[DFT (PBE)] PZT 60/40 [R3m], biaxially strained by +1.2% in the (0001) plane: lattice strain Δd/d0 of the (0001) planes = -0.769 %
[DFT (LDA)] C14 TiZn2 [P63/mmc] (remark: doubtful): DOS within ~0.4 eV of EF = 1.098 states/eV per atom
[DFT (PBEsol)] Fe4Pd2PtNi [C2/m]: net spin moment = 1.6 μ_B/atom
[PET-OMAD-S (machine-learned potential)] Hf2ZrCN2 [C2/m], ordered variant in C2/m: compression modulus = 241 GPa
[DFT (LDA)] zinc-blende CdS [F-43m], at 4 GPa: calculated lowest direct bandgap = 1.038 eV [expt.: CdS (sphalerite, F-43m) at ambient pressure: band gap 2.4 eV]
[DFT (PBEsol)] OsSb2 [Pnnm], +1% uniaxial strain along [100] (remark: doubtful: the gap is so narrow that the bands may be inverted): CBM effective mass = 0.64 m₀
[MS2] α-caesium lead triiodide: calculated lowest direct bandgap = 1.240 eV
[DFT (PBE)] TiSiC2 [P-4m2]: average volume per atom = 12 Å3/atom
[DFT (LDA)] D022 Mn3Ga [I4/mmm] (remark: doubtful): average volume per atom = 11 Å3/atom
[DFT (PBE)] Pd2NiCd [Pmm2], at the lattice parameters of Pd2NiZn: net spin moment = 0.0 μ_B/atom
[PBE+D3] ordered Mg0.25Zn0.75S [I-42m]: calculated energy band gap = 2.4 eV [expt.: Mg0.25Zn0.75S (alloy, P63mc): band gap 3.95 eV (film, 300 K, optical transmission)]
[DFT (r2SCAN)] K2PtCl6-type Rb2WCl6, biaxially strained by -1% in the (111) plane: DOS within ~0.2 eV of EF = 1.161 states/eV per atom
[rigid-ion Morse (force field)] barium metatitanate [Amm2], biaxially strained by -3% in the (010) plane (remark: doubtful): energy difference ΔE with respect to the unstrained lattice = 26.54 meV atom⁻¹, mean in-plane stress σ∥ (positive = tensile) = -11.57 GPa
[DFT (PBEsol)] AgIn [P4/mmm], +1% biaxial strain in the (100) plane: length of lattice vector c = 4.227 Å, mass density = 9.358 g/cm3, mean nearest-neighbour (NN) spacing = 3.009 Å, distance from silver to the closest atom in its first coordination shell = 3.009 Å, d_max from Ag to its first coordination shell = 3.107 Å, lattice strain Δd/d0 of the (100) planes = -2.212 %
[DFT (PBE)] WGeSi [P4mm]: DOS within ~0.4 eV of EF = 0.190 states/eV per atom
[DFT (PBE)] ditantalum pentoxide [Cm], [001] axis strained uniaxially by -0.8%: calculated lowest direct bandgap = 3.122 eV [expt.: unstrained Ta2O5 (Amm2): band gap 4.0 eV (powder, diffuse reflectance)]
[vdW-DF-C09] barium calcium tungsten oxide [I4/m]: second-order elastic constant C33 = 239.7 GPa, second-order elastic constant C44 = 28.52 GPa, ν (Hill average) = 0.318
[vdW-DF2] Zn4Se3O [Cm]: E_form = -0.9 eV per atom
[DFT (PBEsol)] BaNi2P2 [I4/mmm]: average volume per atom = 18 Å3/atom
[DFT (PBEsol)] L12 Pt3In [Pm-3m]: mass density = 18.26 g/cm3, mean nearest-neighbour (NN) spacing = 2.823 Å, lattice parameter a = 3.993 Å, ⟨d⟩ from the Pt site to its 12 NNs = 2.823 Å [expt.: density 18.33 g/cm³ (yixunite), a = 3.992 Å (L1_2)]
[PET-OMAD-S+D3(BJ) (machine-learned potential)] Hf3S5Se [P3m1]: second-order elastic constant C44 = 20.48 GPa, ν (Hill average) = 0.216
[SCAN] TaNb2VN4 [R3m], P = 4.5 GPa: average volume per atom = 10 Å3/atom
[DFT (PBEsol)] zinc monoselenide, +1% biaxial strain parallel to (001), zero out-of-plane strain (remark: without LO-TO splitting): highest optical phonon frequency at Γ = 202 cm⁻¹ [expt.: unstrained ZnSe (zinc blende, F-43m): highest zone-centre phonon 205 cm⁻¹ (powder, 300 K, Raman scattering)]
[DFT (PBEsol)] Ru4RhCoAl6 [P4mm], biaxially strained by +0.75% in the (001) plane: lattice strain Δd/d0 of the (001) planes = -0.585 %